trigonal ordered W0.5Mo0.5N (#156) was studied in RPBE, where its electronic DOS in a window of about ±0.2 eV centered on the Fermi energy equals 0.655 states/eV per atom and its average Fermi velocity equals 3.139 10⁵ m/s.
orthorhombic Ga2HfMo2Sc (#38) was studied in PBEsol (remark: doubtful: the average over energy may be far from the value at the Fermi level itself, and can even change the other way), where its electronic DOS in a window of about ±0.4 eV centered on the Fermi energy equals 0.718 states/eV per atom.
trigonal AlNi2 (#164) (uniaxial ε_[11-20] = +4.5%, ε⊥ = 0) was studied in r²SCAN+rVV10, where its electronic DOS in a window of about ±0.2 eV centered on the Fermi energy equals 0.613 states/eV per atom, its E_strain equals 22.46 meV/atom and its uniaxial stress (tension positive) equals 13.63 GPa.
Within r2SCAN, hexagonal ordered Ta0.5Nb0.5C (#187) ((0001) biaxial strain, ε = +1.5%) is found to have an electronic DOS in a window of about ±0.2 eV centered on the Fermi energy of 0.834 states/eV per atom.
PtCu2Al3 (Fmm2) (at 4.5 GPa) was studied in r2SCAN, where its longest Al bond length in the first coordination shell equals 3.240 angstrom and its dilatation ΔV/V equals -2.977 %.
Within PBE, monoclinic GeO6Si2 (#5) (under biaxial strain of -3% in the (001) plane, other dimensions fixed) is found to have an electron effective mass of 0.52 m₀.
Al2Se3 (Cc) was studied in PBEsol, where its enthalpy of formation equals -0.81 eV/atom. In experiments on Al2Se3 (Cc), the formation enthalpy is -566.9 kJ/mol (monoclinic, 298.15 K).
monoclinic ordered Ge0.25Si0.75 (#5) ((001) biaxial strain, ε = -1.5%) was studied in PBEsol (remark: doubtful: the gap is so narrow that the bands may be crossed or inverted), where its theoretical smallest valence-to-conduction band gap at the same k-point equals 0.090 eV.
BaAg2Se2 (I4/mmm) was studied in PBE, where its atomic volume equals 25.4 Å3/atom.
Within MACE-MPA-0 (machine-learned potential), monoclinic Ag4NiPdSn2 (#6) ((001) biaxial strain, ε = +1%) is found to have an E_strain of 1.134 meV/atom and an average in-plane stress (tensile positive) of 1.035 GPa.
spinel magnesium gallate was studied in r2SCAN, where its theoretical band gap equals 4.04 eV.
trigonal C6Si5Sn (#156) ((0001) biaxial strain, ε = -1.6%) was studied in TPSS, where its harmonic mean of the directional hole effective masses equals 0.588 m₀.
Within PBE, orthorhombic NbSi4VZr2 (#47) is found to have a ρ_calc of 5.609 g/cc, an avg. NN distance rNN of 2.608 angstrom, an a of 3.694 angstrom, a lattice parameter b of 4.623 angstrom, a lattice parameter c of 7.604 angstrom and a ⟨dNN⟩ (V site, 4-fold coordination) of 2.539 angstrom.
tetragonal AlGa2P3 (#119) (at the lattice parameters of Ga2AlAs3) was studied in LDA, where its harmonic mean of the directional hole effective masses equals 0.191 m₀, its G_VRH equals 47.87 GPa, its VRH-averaged elastic modulus E equals 109.7 GPa, its C11 equals 121.3 GPa and its C12 equals 6.09 GPa.
demicheleite-(Br) (bismuth sulfobromide) (under uniaxial strain of +3.6% in the [010] direction) was studied in HSE06@PBE, where its theoretical smallest valence-to-conduction band gap at the same k-point equals 2.683 eV. In the lab, BiSBr (Pnma) shows a smallest direct gap of 2.03 eV (film, photothermal deflection spectroscopy).
Within PET-OMat-S (machine-learned potential), B2NSb (P3m1) is found to have an atomic volume of 12.0 Å3/atom.
Within HSE06@PBE, rock-salt strontium oxide (#225) is found to have a theoretical smallest valence-to-conduction band gap at the same k-point of 5.112 eV. Experiment gives it a smallest direct gap of 5.79 eV (NaCl type, single crystal, 2 K, direct gap at X point).
trigonal AlN3ScY (#156) was studied in r2SCAN (remark: without LO-TO splitting), where its highest phonon wavenumber at q = 0 (without LO–TO splitting) equals 681 cm⁻¹.
InGa2As2Sb (Imm2) (-2% biaxial strain in the (001) plane) was studied in LDA, where its atomic volume equals 25.2 Å3/atom.
Within SevenNet-l3i5 (machine-learned potential), willemite-II silicon nitride is found to have an enthalpy of formation of -1.04 eV/atom. Measurements on Si3N4 (β, P63) find a formation enthalpy of -827.8 kJ/mol.
orthorhombic Fe2HfMgPt2 (#44) ((001) biaxial strain, ε = +2%) was studied in PBE, where its longest Pt bond length in the first coordination shell equals 3.063 angstrom and its lattice strain perpendicular to the (001) planes equals -1.971 %.
trigonal aluminum chloride (AlCl3) (#150) was studied in PBE, where its wavenumber of the lowest-lying optical phonon at the Brillouin zone centre (negative if imaginary) equals 41.55 cm⁻¹ and its mean high-frequency relative permittivity equals 3.676.
cubic CuNi (#221) was studied in PBEsol, where its average Fermi velocity equals 2.101 10⁵ m/s, its largest on-site spin moment equals 0.166 Bohr magnetons and its energy per atom referenced to the P4/mmm structure equals 39.89 meV/atom.
Sn4S2TeSe (Pm) (+2.4% biaxial strain in the (001) plane) was studied in optB88-vdW, where its harmonic mean of the directional hole effective masses equals 0.969 m₀.
Within PBEsol, orthorhombic O5SnTe (#38) (at the lattice parameters of SnWO5) (remark: doubtful) is found to have an electronic DOS in a window of about ±0.2 eV centered on the Fermi energy of 0.110 states/eV per atom.
Within LDA, trigonal GaN2Y (#156) is found to have an electron effective mass of 0.19 m₀.
Within PBE, hexagonal Ag6CSe (#187) is found to have an electronic DOS in a window of about ±0.2 eV centered on the Fermi energy of 0.281 states/eV per atom.
Within PBE, rhombohedral C5Hf2Si3 (#160) ((0001) biaxial strain, ε = +2%) is found to have an electron effective mass of 0.73 m₀.
Within PBEsol, molybdenum (Mo) is found to have an electronic DOS in a window of about ±0.2 eV centered on the Fermi energy of 0.615 states/eV per atom, an average Fermi velocity of 8.057 10⁵ m/s, a G_VRH of 126.4 GPa, a VRH-averaged elastic modulus E of 329.8 GPa, a C11 of 496.5 GPa and a C12 of 173.5 GPa. Measurements on Mo (Im-3m) find a shear modulus of 120 GPa (polycrystal, arc-cast), a Young's modulus of 324 GPa (bcc, 298 K), a C11 of 463.7 GPa (single crystal, 273 K) and a C12 of 168 GPa (single crystal, 298 K).
VW (Pm-3m) was studied in PBEsol, where its atomic volume equals 14.2 Å3/atom.
tetragonal Ag3Al5 (#123) was studied in WC, where its electronic DOS in a window of about ±0.2 eV centered on the Fermi energy equals 0.336 states/eV per atom.
rhombohedral HfO6Pb2Ti (#160) was studied in LDA, where its theoretical smallest valence-to-conduction band gap at the same k-point equals 2.684 eV.